Computed values

At the PBEsol+D3(BJ) level, orthorhombic carbon bisulfide (CS2) (Pnma) shows a frequency of the lowest Γ-point optical mode (negative values denote imaginary frequencies) of 24.37 cm^-1.

At the SevenNet-l3i5 (machine-learned potential) level, hexagonal PtTaSi (P-62m) shows an incompressibility of 229 GPa.

At the GGA-PBEsol level, hexagonal AuZnSb (P63mc) shows a ρ of 9.974 g/cm3, an average nearest-neighbour interatomic distance of 2.670 Å, a lattice parameter along the a axis of 4.297 Å, a unit cell dimension c of 7.997 Å and an average distance from the Zn site to its 3 nearest neighbors of 2.634 Å.

At the GGA-PBEsol level, orthorhombic ordered LaCuAl0.5In0.5Ga2 (Pmm2) (+0.75% biaxial strain in the (100) plane) shows an atomic volume of 19.6 Å3/atom.

According to PET-OMat-S (machine-learned potential), Zr4Nb4Mo (I4/mmm) has an atomic volume of 20.0 Å3/atom.

According to MACE-MPA-0 (machine-learned potential), Al4SnSb2Se (I-42m) (remark: without LO-TO splitting) has a highest optical phonon frequency at Γ of 290 cm^-1.

According to AK13, S (P21/c) (at 8 GPa) has an electron effective mass of 1.20 m_0.

At the r2SCAN+D3(BJ) level, monoclinic SiH2Br2 (C2/c) (at 6 GPa) shows an atomic volume of 16.2 Å3/atom.

According to HSE, monoclinic PbCo (C2/m) has a density of states N(E) averaged over approximately E_F ± 0.2 eV of 0.404 states/eV per atom.

At the HSE level, Gd2Au2In (P4/mbm) shows a computed energy gap of 0.00 eV.

According to PET-MAD-S 1.6 (machine-learned potential), trigonal YCaNaF6 (P3) has an atomic volume of 12.1 Å3/atom.

At the GGA-PBEsol level, tetragonal NiPt3MnFe (P4mm) (at 2 GPa) (remark: not the ground state) shows a computed energy gap of 0.00 eV.

At the HSE level, hexagonal Al6Ga2Fe (P-62m) (remark: without LO-TO splitting) shows a highest optical phonon frequency at Γ of 324 cm^-1.

At the GGA-PBEsol level, Mg2Lu2O5 (P63/mmc) shows an atomic volume of 13.5 Å3/atom.

At the r²SCAN level, cubic Au7Si (Fm-3m) shows an atomic volume of 17.3 Å3/atom.

At the rVV10 level, C3H5NTe2 (P-1) (on the lattice of C3H5NSe2) (remark: without LO-TO splitting) shows a highest optical phonon frequency at Γ of 3065 cm^-1.

At the r2SCAN+D3(BJ) level, ZnS2C2O6F6 (R-3) shows a formation energy from the elements of -1.59 eV/atom.

According to WC, trigonal Rh2NiGe3 (P-3m1) (remark: doubtful: it includes the strain energy of another functional's geometry) has a formation energy from the elements of -0.27 eV/atom.

According to GGA-PBEsol, Mn2CoSi3 (Cmmm) (+4.5% uniaxial strain along [100]) (remark: doubtful) has a strain-induced change in total energy of 19.55 meV atom⁻¹.

At the GGA-PBEsol level, WAu4 (I4/mmm) shows an atomic volume of 16.6 Å3/atom.

According to HSE06+D3(BJ), orthorhombic tantalum(IV) selenide (TaSe2) (Fmm2) (-2% biaxial strain in the (010) plane) has an atomic volume of 20.0 Å3/atom. In the lab, unstrained TaSe2 (P63/mmc) shows a volume of 21.75 Å³/atom (diffraction).

At the r²SCAN level, In2Ga2PAs3 (F-43m) shows an atomic volume of 24.9 Å3/atom.

At the r2SCAN-L level, orthorhombic InPd4 (Imma) (on the lattice of Au4In) shows a density of states N(E) averaged over approximately E_F ± 0.2 eV of 0.921 states/eV per atom.

At the r²SCAN level, tetragonal ordered Ta4CoAl0.5Ga0.5 (P422) (-3% biaxial strain in the (001) plane) shows an atomic volume of 15.6 Å3/atom.